{"compound": "AgBa2Si", "space_group": "#160", "method": "MACE-MPA-0 (machine-learned potential)", "atomic volume [Å3/atom]": 41.0}
{"compound": "Co4Ge4Nb2Zr", "space_group": "#71", "method": "DFT-PBEsol", "atomic volume [Å3/atom]": 13.9}
{"compound": "WAu5Pd2", "space_group": "Fmmm", "method": "DFT-PBEsol", "atomic volume [Å3/atom]": 16.2}
{"compound": "Be2MgP2", "space_group": "#164", "method": "DFT-PBEsol", "atomic volume [Å3/atom]": 14.1}
{"compound": "La8AgCu2", "space_group": "C2/m", "method": "DFT-r2SCAN", "atomic volume [Å3/atom]": 30.7}
{"compound": "Ag2La4MgZn", "space_group": "#12", "method": "DFT-HSE06", "atomic volume [Å3/atom]": 28.9}
{"compound": "AuSiY", "space_group": "#189", "method": "DFT-PBEsol", "atomic volume [Å3/atom]": 19.0, "experiment": "AuSiY (P63mc): volume 20.03 Å³/atom (diffraction)"}
{"compound": "TiGeN2O", "space_group": "Cc", "method": "DFT-PBEsol", "atomic volume [Å3/atom]": 15.4}
{"compound": "LaMn4Sn4Y2", "space_group": "#71", "method": "DFT-r2SCAN", "atomic volume [Å3/atom]": 23.5}
{"compound": "NiCu2Al3", "space_group": "P4/mmm", "method": "PET-OMat-S (machine-learned potential)", "atomic volume [Å3/atom]": 12.8}
{"compound": "chalcopyrite MgSiAs2", "space_group": "I-42d", "method": "DFT-PBEsol", "atomic volume [Å3/atom]": 23.4}
{"compound": "Cs4Ge3PbSb4", "space_group": "#8", "method": "PET-MAD-S 1.6+D3(BJ) (machine-learned potential)", "atomic volume [Å3/atom]": 37.4}